Simulation summary

In the lab, PdBi2 (α, C2/m) shows a band gap of 0 eV (a metal, no gap). r2SCAN+rVV10 gives intermetallic PdBi2 (I4/mcm) a computed band gap of 0.00 eV. r2SCAN+rVV10 predicts that P2SeS2 (C2) has a formation energy from the elements of -0.15 eV/atom. As measured, Y3Al5O12 (Ia-3d) has a thermal conductivity of 10.3 W/(m K) (295 K, quoted from Slack and Oliver). Boltzmann equation in r2SCAN predicts that YAG (Y3Al5O12) (Ia-3d) has an off-diagonal fraction κ_OD/κ_L at 300 K (BTE, r2SCAN) of 11 %, an isotropic average of the lattice thermal conductivity at 300 K at the r2SCAN level of 9.6 W m-1 K-1, a lattice thermal conductivity anisotropy ratio κ_max/κ_min at 300 K (BTE, r2SCAN) of 1.00, a minimum over directions of the lattice thermal conductivity κ_l at 300 K from r2SCAN Boltzmann transport of 9.58 W m-1 K-1 and a ⟨Γ/ω⟩ (phonon BTE, r2SCAN, 300 K) of 1.2 %. PBEsol predicts that Ba2GaSi3 (barium gallium silicide) (P-6m2) has a calculated density of 4.74 g/cc and a total DOS at the Fermi energy of 0.45 per eV per atom.